When GaNbO4 (C2) is measured, the volume is 12.59 Å³/atom (diffraction). We ran PET-OMAD-S+D3(BJ) (machine-learned potential) on GaNbO4 (space group No. 12) and found that its cell volume per atom is 12 Å³ per atom. We ran SevenNet-l3i5 (machine-learned potential) on CdScAsS (space group No. 160) and found that its cell volume per atom is 28 Å³ per atom. When Sc3SnO (space group No. 221) is calculated with rMS-RPBEl, the cell volume per atom is 18 Å³ per atom. When CaVZnF6 (space group No. 149) ((0001)-plane biaxial strain: +3.6%) is calculated with hybrid DFT (HSE06), the cell volume per atom is 14 Å³ per atom. As measured, unstrained LuAuGe (P63mc) has a volume of 19.68 Å³/atom (diffraction). When LuAuGe (space group P63mc) (-2% uniaxial strain along [1-100]) is calculated with PET-OMAD-S (machine-learned potential), the cell volume per atom is 19 Å³ per atom. We ran DFT (r2SCAN) on Ga3AlN2P2 (space group No. 8) (under uniaxial strain of -0.75% in the [010] direction) and found that its cell volume per atom is 15 Å³ per atom. We ran r²SCAN+rVV10+SOC on Cu2CdPbS2Se2 (space group No. 5) and found that its cell volume per atom is 23 Å³ per atom. We ran r²SCAN+rVV10 on ilmenite-type CuVO3 (space group No. 148) and found that its cell volume per atom is 10 Å³ per atom. We ran DFT (LDA) on FeMn3B2 (space group No. 42) and found that its cell volume per atom is 8 Å³ per atom. We ran OFR2 on Nb4GeC2Sb (space group No. 187) and found that its cell volume per atom is 15 Å³ per atom. When KRb3AuICl2 (space group No. 6) is calculated with PBEsol+D3(BJ), the cell volume per atom is 36 Å³ per atom. We ran DFT (r2SCAN) on Cs2PbCl4Br2 (space group No. 139) and found that its cell volume per atom is 34 Å³ per atom.